DFT (PBEsol) run on tetragonal Be2Cd3SSe4 (I-4m2, No. 119), +1.5% biaxial strain in the (001) plane finished: volume = 22.8 Å³ per atom
EAM (force field) run on Co2Pt2Cu3 (C2/m) finished: volume = 12.1 Å³ per atom
DFT (PBEsol) run on YC12 (Fm-3m) finished: volume = 7.0 Å³ per atom
r2SCAN+D3(BJ) run on monoclinic C22H17N (C2, No. 5), at 1 GPa finished: volume = 8.7 Å³ per atom; vs expt.: C22H17N (C2) at ambient pressure: volume = 9.67 Å³/atom (133 K, diffraction)